First-principles data

Al₆P₃AsSb₂ (Pm)
functional: SevenNet-0 (machine-learned potential)
Voigt–Reuss–Hill shear modulus: 27.67 GPa
E_VRH: 73.22 GPa
Poisson's ratio νH in the Hill approximation: 0.323
HV (empirical estimate): 4.178 GPa
vL (polycrystal): 5.631 km s⁻¹
transverse elastic wave velocity in the polycrystal: 2.879 km s⁻¹

half-Heusler TiNiSn (F-43m)
functional: rSCAN
Voigt–Reuss–Hill shear modulus: 76.98 GPa
E_VRH: 194.7 GPa
second-order elastic constant C11: 247.9 GPa
second-order elastic constant C12: 82.74 GPa
second-order elastic constant C44: 73.45 GPa
experimental value: shear modulus = 67.5 GPa (half-Heusler, isotropic polycrystal, printed as c44, RUS), Young's modulus = 171.6 GPa (half-Heusler, polycrystal, RUS)

TiNbCN (P4/mmm)
functional: MACE-MPA-0 (machine-learned potential)
Voigt–Reuss–Hill shear modulus: 166.8 GPa
E_VRH: 422.9 GPa
second-order elastic constant C11: 535.6 GPa
second-order elastic constant C12: 253.8 GPa
second-order elastic constant C13: 160.4 GPa
second-order elastic constant C33: 520.0 GPa
experimental value: TiNbCN (alloy, Fm-3m): Young's modulus = 460 GPa (sound velocity)

Cs₂Se (P6₃/mmc)
functional: PBE+D3
Voigt–Reuss–Hill shear modulus: 8.09 GPa
E_VRH: 20.56 GPa
second-order elastic constant C11: 29.40 GPa
second-order elastic constant C12: 17.51 GPa
second-order elastic constant C13: 6.19 GPa